First-principles data

silicon phosphide (space group R3̄m, no. 166), under 1.5 GPa / PBEsol+D3(BJ) (remark: without LO-TO splitting) / highest optical phonon frequency at Γ 560 cm^-1 [observed: SiP (Cmc21) at ambient pressure: highest zone-centre phonon 554 cm⁻¹ (polarised Raman)]
Pb4SnSe3Te2 (space group R3m) / PBEsol (remark: without LO-TO splitting) / highest optical phonon frequency at Γ 144 cm^-1
LiNaTeO₄ (space group I4̄, no. 82) / HSE06 (remark: without LO-TO splitting) / highest optical phonon frequency at Γ 817 cm^-1
InGa3PSb3 (space group P3m1), -1% uniaxial strain along [0001] / PBEsol (remark: without LO-TO splitting) / highest optical phonon frequency at Γ 337 cm^-1
NbZrS2Te2 (space group Cm) / rVV10 (remark: without LO-TO splitting) / highest optical phonon frequency at Γ 314 cm^-1
ordered Hf₀.₂₅Zr₀.₇₅GaSb (space group I4mm, no. 107) / PET-MAD-S 1.6 (machine-learned potential) (remark: without LO-TO splitting) / highest optical phonon frequency at Γ 216 cm^-1
NiCdC₂O₆ (space group R3̄, no. 148) / r2SCAN (remark: without LO-TO splitting) / highest optical phonon frequency at Γ 1419 cm^-1
HHgCl₃ (space group P1̄, no. 2), under 3 GPa / r2SCAN+D3(BJ) (remark: without LO-TO splitting) / highest optical phonon frequency at Γ 2499 cm^-1
Sc₄AsSe₃ (space group Cmmm, no. 65), biaxially strained by +2% in the (001) plane / PET-OMat-S (machine-learned potential) (remark: without LO-TO splitting) / highest optical phonon frequency at Γ 248 cm^-1
HgCu₂SiSeTe₃ (space group Cm, no. 8) / PBEsol (remark: without LO-TO splitting) / highest optical phonon frequency at Γ 365 cm^-1
CdHf3N4 (space group Pm-3m) / r2SCAN (remark: without LO-TO splitting) / highest optical phonon frequency at Γ 579 cm^-1
quartz (silicon dioxide) (space group P3₂21, no. 154), under 1.5 GPa / r2SCAN (remark: without LO-TO splitting) / highest optical phonon frequency at Γ 1162 cm^-1 [observed: SiO2 (P3221) at ambient pressure: highest zone-centre phonon 1157 cm⁻¹ (1.5 K, infrared reflectivity fit)]